{"compound": "ZnPtSi", "space_group": "Pnma", "method": "r2SCAN", "formation energy [eV/atom]": -0.4}
{"compound": "TaTlS2", "space_group": "P-6m2", "method": "vdW-DF-cx", "density [g/cm³]": 8.65, "energy above competing phases [meV/atom]": 21, "states at Fermi level [per eV per atom]": 0.40}
{"compound": "Hg2Sb4O5Br4", "space_group": "C2", "method": "r²SCAN with independent particles and HSE06's gap", "electronic permittivity by independent particles": 4.59, "Abbe number": 12.4, "spread of the onset of absorption between polarisations [eV]": 0.32, "limiting solar efficiency of a film 500 nm thick [%]": 2.9, "absorption coefficient at 589 nm [per μm]": 0.00}
{"compound": "Pt6HgIn5", "space_group": "P-6m2", "method": "r²SCAN+rVV10", "highest plasma frequency of any direction [eV]": 8.08, "difference between the highest and the lowest plasma frequency [eV]": 5.33}
{"compound": "BaGeN2", "space_group": "Cmce", "method": "r2SCAN", "net magnetic moment [μB/atom]": 0.0}
{"compound": "PtRbCsP2", "space_group": "Cmcm", "method": "HSE06", "calculated least direct gap [eV]": 1.67, "calculated band gap with spin-orbit coupling [eV]": 1.50}
{"compound": "CaIrSn2", "space_group": "Cmcm", "method": "r2SCAN", "width of the hyperbolic range of photon energy [eV]": 0.00, "chroma C*": 2, "lightness L*": 74, "redness a*": -2, "yellowness b*": 1, "least plasma energy over polarisations [eV]": 3.29}
{"compound": "Th2TlTe6", "space_group": "Immm", "method": "r²SCAN+rVV10, for the best-conducting or the mean polarisation", "photon energy at which transitions between bands give an ε2 of 1 for the best-conducting or the mean polarisation [eV]": 1.01}
{"compound": "NaAs3F10", "space_group": "P63", "method": "r2SCAN", "volume [Å³/atom]": 15}
{"compound": "Nb4Na2O11", "space_group": "Cmm2", "method": "r2SCAN", "volume [Å³/atom]": 13, "lab value": "Nb4Na2O11 (C2/c): volume = 12.01 Å³/atom (diffraction)"}
{"compound": "HfRb2F6", "space_group": "P-3m1", "method": "r²SCAN+rVV10", "net magnetic moment [μB/atom]": 0.0}
{"compound": "CsSbSe2", "space_group": "P2_1/c", "method": "G0W0 with spin-orbit coupling", "calculated band gap [eV]": 2.4}
{"compound": "PtMn3Ti2C", "space_group": "P4/mmm", "method": "r²SCAN, from the Fermi surface", "mean plasma frequency [eV]": 4.12}
{"compound": "NiAs-type TiSb", "space_group": "P63/mmc", "method": "a learned potential", "cost of the cheapest exchange of two atoms by a learned potential [eV]": 6.11}
{"compound": "CdAg3Mg2La3", "space_group": "Amm2", "method": "r²SCAN with the coupling to phonons", "Sommerfeld coefficient γ in r2SCAN [mJ/(mol K²)]": 38.03}
{"compound": "IrPtO4", "space_group": "Cmmm", "method": "r2SCAN", "formation energy [eV/atom]": -0.8}